Computed values

We ran HSE06 on Ni2Cu2InSn (space group P-6m2) and found that its density of states N(E) averaged over approximately E_F ± 0.2 eV is 0.261 states/eV per atom.
When orthorhombic nickel trialuminide (space group #47) (-1.6% biaxial strain in the (010) plane) is calculated with r2SCAN, the volume per atom is 13 Å³/atom.
When La2AsBi (space group Fd-3m) is calculated with r2SCAN, the volume per atom is 33 Å³/atom.
We ran HSE06 on trigonal SSe₂Te₃Zr₃ (space group #156) (on the lattice of Pt3SSe2Te3) and found that its calculated E_g is 0.0 eV.
Experiment gives CF5NS2 (P-1) at ambient pressure a volume of 15.72 Å³/atom (diffraction). When CF5NS2 (space group P-1) (at 1.5 GPa) is calculated with rev-vdW-DF2, the volume per atom is 14 Å³/atom.
We ran HSE06 on rhombohedral BrCsF₂ (space group #166) and found that its calculated E_g is 4.9 eV.
When orthorhombic CuNbPd₆ (space group #38) is calculated with HSE06, the density of states N(E) averaged over approximately E_F ± 0.4 eV is 0.478 states/eV per atom.
Experiment gives MoGe2 (Pnma) a volume of 15.65 Å³/atom (diffraction). We ran PBEsol on orthorhombic molybdenum digermanide (space group #62) and found that its volume per atom is 15 Å³/atom.